Sn2IrMg (#63); PBEsol; energy of formation: -0.37 eV per atom
BiPd6Te2 (#107); PET-MAD-S 1.6 (machine-learned potential) (remark: without LO-TO splitting); top optical phonon: 196 cm⁻¹
GaAg2AsSe4 (#82); PBEsol; mean electron mass: 0.37 electron masses
MnGe4Se5 (#79); r2SCAN (remark: not the ground state; without LO-TO splitting); top optical phonon: 170 cm⁻¹
hcp Cd (P63/mmc), at 4.5 GPa; optB88-vdW (remark: without LO-TO splitting); top optical phonon: 142 cm⁻¹
NbBiO4 (#13); PBEsol; computed smallest direct gap: 2.221 eV [measured: NbBiO4 (P-1): band gap 3.36 eV (powder, diffuse reflectance)]
CuY4O7 (#12); HSE06; volume: 12.8 Å³ per atom
Cs2SeCl2Br4 (#139); HSE06; volume: 35.7 Å³ per atom